{"compound": "VRu3Zr3Si2", "space_group": "P-62m", "method": "vdW-DF-C09", "remark": "doubtful: it includes the strain energy of another functional's geometry", "energy of mixing from ZrRuSi and ZrRuV in the P-62m structure [meV/atom]": -39.13}
{"compound": "BN", "space_group": "Fmm2", "system": "2D form, 1 ML", "method": "LDA (VWN)", "theoretical smallest direct gap [eV]": 4.547, "expt.": "BN (hexagonal (layered), P63/mmc): smallest direct gap 6.42 eV (film, 300 K, photocurrent excitation spectroscopy)"}
{"compound": "NaLiBa2H6", "space_group": "Fm-3m", "system": "Pb substituting for Na, 1 in 4", "method": "PET-OMat-S (machine-learned potential)", "substitution energy [eV]": 2.75}
{"compound": "NiRuSi4", "space_group": "P4/mmm", "system": "(101) surface plane, thickness t = 12.7 Å", "method": "DFT (r2SCAN)", "remark": "doubtful: the cells may differ in a second way, such as a distortion that only some of them made, so their differences needn't come from the stated change", "shortest distance between two atoms [Å]": 2.256}
{"compound": "Cd3SSeTe", "space_group": "Cm", "method": "Stillinger-Weber (force field)", "shear modulus (Hill average) [GPa]": 28.69, "Young's modulus (Hill average) [GPa]": 72.51}
{"compound": "Ge2SiN4", "space_group": "Cc", "system": "neutral Ge-on-Si antisite, 28-atom cell", "method": "HSE06@PBE", "theoretical widest gap near the Fermi level [eV]": 4.069, "theoretical gap between filled and empty levels [eV]": 4.069}
{"compound": "Ni3Fe2Mn", "space_group": "Pmmm", "system": "(110) surface plane, thickness t = 4.0 Å", "method": "DFT-PBEsol", "surface energy [J/m2]": 2.38}
{"compound": "CdAs", "space_group": "Pbca", "system": "(001) surface, 12.3 Å film", "method": "DFT (LDA)", "remark": "doubtful: it includes the strain energy of another functional's geometry", "surface energy [J/m2]": 0.55}
{"compound": "Hf3C2N", "space_group": "Immm", "method": "PET-OMat-S (machine-learned potential)", "energy of formation [eV/atom]": -1.34}
{"compound": "MoSSe", "space_group": "Cm", "system": "2D form, 1 ML", "method": "DFT (LDA)", "remark": "doubtful: it includes the strain energy of another functional's geometry", "energy of formation [eV/atom]": -0.83}
{"compound": "NbTi2CN2", "space_group": "Immm", "method": "SevenNet-l3i5 (machine-learned potential)", "shear modulus (Hill average) [GPa]": 151.2, "Young's modulus (Hill average) [GPa]": 384.7}
{"compound": "SnSi2", "space_group": "I4/mmm", "system": "(110) surface plane, thickness t = 7.1 Å", "method": "vdW-DF-cx", "remark": "doubtful: the k-mesh, or the interpolation on it, may be too coarse", "density of states within about 0.2 eV of the Fermi level [states/eV per atom]": 0.431}
{"compound": "MgI2", "system": "neutral Mg vacancy in a sheet, 36-atom cell, I-rich", "method": "DFT (r2SCAN)", "remark": "doubtful: it includes the strain energy of another functional's geometry", "defect formation energy [eV]": 1.33}
{"compound": "MgBaBO3F", "space_group": "P-6", "method": "DFT-PBE", "volume [Å³/atom]": 13.9}
{"compound": "β-Si3N4", "system": "(0001) surface plane, thickness t = 4.4 Å", "method": "PBE+D3", "remark": "doubtful: it includes the strain energy of another functional's geometry", "surface energy [J/m2]": 3.03, "expt.": "Si3N4 (phase not stated): mean surface energy 1.8 J/m² (clean powder)"}
{"compound": "rutile SnO2", "system": "boron-on-tin substitution (BSn), substituted fraction x = 1/8", "method": "PBEsol+D3(BJ)", "remark": "doubtful: it includes the strain energy of another functional's geometry", "substitution energy [eV]": 2.48}
{"compound": "CdI2-type SnSe2", "system": "2D form, 1 ML", "method": "PBE+D3(BJ)", "electron affinity [eV]": 5.20, "expt.": "SnSe2 (P-3m1): electron affinity 5.18 eV (n-type)"}
{"compound": "HgCdSSe", "space_group": "R3m", "system": "neutral interstitial cadmium (Cd_i), simulation box of 28 atoms", "method": "DFT (r2SCAN)", "theoretical widest gap near the Fermi level [eV]": 0.510, "theoretical gap between filled and empty levels [eV]": 0.510}
{"compound": "L21 InCo2Fe", "method": "DFT-PBEsol", "largest spin moment on one atom [μB]": 2.797}
{"compound": "minrecordite ZnCaC2O6", "system": "boron-on-carbon substitution (BC), substituted fraction x = 1/8", "method": "r2SCAN+D3(BJ)", "substitution energy [eV]": -0.68}
{"compound": "Al2Ga2InP5", "space_group": "R3m", "method": "PET-OMat-S+D3(BJ) (machine-learned potential)", "elastic constant C44 [GPa]": 37.77}
{"compound": "HgCd2SeTe2", "space_group": "P3m1", "system": "(11-20) surface plane, thickness t = 6.7 Å", "method": "DFT-PBEsol", "surface energy [J/m2]": 0.26}
{"compound": "Zn3Ni3Ge2", "space_group": "Pmm2", "system": "silicon-on-germanium substitution (SiGe) (site 1 of 2), with 12.5% silicon", "method": "vdW-DF2", "density of states within about 0.4 eV of the Fermi level [states/eV per atom]": 0.412}
{"compound": "CrIBr2", "system": "2D form", "method": "WC", "electron affinity [eV]": 4.49}
{"compound": "MgLa4OS6", "space_group": "P63mc", "system": "neutral magnesium-on-lanthanum antisite (MgLa) (10-fold site), supercell size: 24 atoms, reference: pure elements", "method": "rev-vdW-DF2", "remark": "doubtful: it includes the strain energy of another functional's geometry", "defect formation energy [eV]": 4.34}
{"compound": "AlCu2Ti", "space_group": "P4mm", "system": "(110) surface plane, thickness t = 8.3 Å", "method": "PET-OMAD-S (machine-learned potential)", "surface energy [J/m2]": 1.69}
{"compound": "ordered Zr0.25Ti0.75O2", "space_group": "Cmmm", "method": "PBE+D2", "theoretical widest gap near the Fermi level [eV]": 2.000, "theoretical gap between filled and empty levels [eV]": 2.000}
{"compound": "AlGaIn2O6", "space_group": "P-6m2", "system": "phosphorus-on-oxygen substitution (PO) (next to 3 Ga), with 4.17% phosphorus", "method": "DFT (LDA)", "remark": "doubtful: the moment doesn't fit the electron count, so bands are partly filled on this k-mesh", "net spin moment of the cell [μB]": 0.875, "largest spin moment on one atom [μB]": 0.356}
{"compound": "Al3CuLa", "space_group": "I4mm", "system": "(100) surface plane, thickness t = 10.6 Å", "method": "DFT (r2SCAN)", "remark": "doubtful: it includes the strain energy of another functional's geometry", "surface energy [J/m2]": 1.36}
{"compound": "PtRu3", "space_group": "Imm2", "method": "DFT (r2SCAN)", "remark": "doubtful: it includes the strain energy of another functional's geometry", "energy of formation [eV/atom]": 0.07}
{"compound": "TaP", "space_group": "I41md", "system": "(110) surface, 4.7 Å film", "method": "DFT-PBE", "work function [eV]": 4.58}
{"compound": "ordered PdSi0.5Ge0.5", "space_group": "P21", "system": "(001) surface plane, thickness t = 16.1 Å", "method": "DFT-PBE", "mean distance to the nearest neighbour [Å]": 2.454, "distance between the film's outermost nuclei [Å]": 15.49, "shortest distance between two atoms [Å]": 2.355}